Computed values

## GaSb-I, (110) slab, 13.0 Å thick layer
DFT (PBEsol) results
valence band maximum below the vacuum level: 4.5 eV
expt.: ionisation energy = 4.91 eV ((110) face)

## Bi2 S1 Se1 Te1, 2D form
r2SCAN meta-GGA results
remark: doubtful
CBM depth below vacuum: 4.8 eV

## tetragonal B2 C1 La1 Ni2 (I4/mmm), neutral V_{B} defect, 30-atom host supercell, chemical potentials taken from the elemental phases
PET-OMat-S (machine-learned potential) results
defect formation enthalpy ΔHf: 2.8 eV

## rock-salt BaSe (Fm-3m), (110) surface, 18.9 Å film
DFT (PBE) results
average nearest-neighbor distance ⟨dNN⟩: 3.249 Å
film thickness t from the outermost nuclear positions: 16.36 Å
shortest interatomic distance d_min: 3.181 Å

## orthorhombic Ba1 Hf1 O6 Sr1 Zr1 (Pmmm)
optB88-vdW results
mean atomic volume: 15 Å³/atom

## IrO2 (P42/mnm), (100) surface, 6.7 Å film
MACE-MPA-0 (machine-learned potential) results
surface energy σ: 1.7 J/m²

## α-CaF₂, (111) slab, 12.7 Å thick layer
WC results
calculated smallest valence-to-conduction band gap at the same k-point: 6.910 eV
expt.: bulk CaF2 (Fm-3m): smallest direct gap = 12.1 eV (far-UV reflectance)

## CsCl-type SiRu (Pm3̄m), (110) slab, 10.3 Å thick layer
PET-OMat-S (machine-learned potential) results
surface energy σ: 1.5 J/m²

## monoclinic Al1 Ga1 In2 N4 (Pm), Zn_{Al} defect, sublattice concentration 1/4
AM05 results
remark: doubtful
total magnetization of the cell: 0.000 Bohr magnetons
maximum spin magnetic moment on a single atom: 0.000 Bohr magnetons

## orthorhombic Mg1 O2 Zn1 (Cmmm), (100) slab, 15.5 Å thick layer
PBE+D3(BJ) results
remark: doubtful: it includes the strain energy of another functional's geometry
surface energy σ: 3.0 J/m²

## trigonal Al2 P1 Sb1 (P3m1), Si_{P} defect, x_Si = 11.1%
DFT (PBEsol) results
a: 4.080 Å
unit-cell parameter c: 6.837 Å
average distance from the dopant site to its 4 nearest neighbors: 2.436 Å
ΔV/V (per-atom volumes): 0.213 %

## tetragonal As1 Fe6 Ga2 Mn6 P1 (I4̄2m)
DFT (PBE) results
calculated bandgap: 0.0 eV